Compound & Symmetry & Case & Theory & Remark & Result & lab value \\
\hline
AgCu5Al2 & No. 166 & - & BLYP & - & atomic volume 14 A^3/atom & - \\
Na4TeO5 & No. 2 & - & PBE0 & - & calculated smallest valence-to-conduction band gap at the same k-point 4.654 eV & - \\
TiMoN2 & No. 164 & (0001) in-plane biaxial strain of +1% & DFT-PBEsol & doubtful & mean density of states in a window of roughly ±0.2 eV centred on E_F 0.287 states/eV per atom & - \\
ordered MoS1.5Se0.5 & No. 156 & - & DFT (LDA) & - & directional harmonic mean hole mass ⟨1/m_h*⟩⁻¹ 0.742 mₑ & - \\
Mo3ReS5Se3 & P3m1 & +0.8% biaxial strain in the (0001) plane & LAK & - & mean density of states in a window of roughly ±0.4 eV centred on E_F 0.144 states/eV per atom; spin polarization around the Fermi energy 69.02 %; maximum spin magnetic moment on a single atom 1.049 μ_B & - \\
zinc oxide & - & -1.2% strain applied along the [0001] axis & DFT (LDA) & - & atomic volume 11 A^3/atom & unstrained ZnO (P63mc): volume = 11.90 Å³/atom (293 K, diffraction) \\
InCr2SbO6 & R3 & - & PBE+U & - & lattice constant a 5.446 Å; c-axis lattice parameter 13.87 Å & - \\
ordered Zr0.5Ti0.5S2 & No. 115 & - & DFT (LDA) & - & ρ_calc 4.028 g/cm^3; mean NN distance 2.455 Å; lattice constant a 4.238 Å; c-axis lattice parameter 6.135 Å; ⟨d_NN⟩ (S site, 2-fold coordination) 2.455 Å & - \\